Simulation summary

Within revPBE, KV4O10 in Cmcm, no. 63 (remark: it relaxed far from the starting structure) is found to have a volume of 17.3 Å³/atom. Measurements on it find a volume of 13.26 Å³/atom (diffraction).
Within PBE+D3, rock-salt AgCl in Fm-3m is found to have a volume of 20.9 Å³/atom. When AgCl (Fm-3m) is measured, the volume is 21.33 Å³/atom (diffraction).
B2 YRh in Pm-3m, no. 221 was studied in vdW-DF2, where its volume equals 21.7 Å³/atom. In experiments on YRh (Pm-3m), the volume is 19.77 Å³/atom (diffraction).
double perovskite Ba2YTaO6 in Fm-3m, no. 225 was studied in RPBE, where its volume equals 15.8 Å³/atom.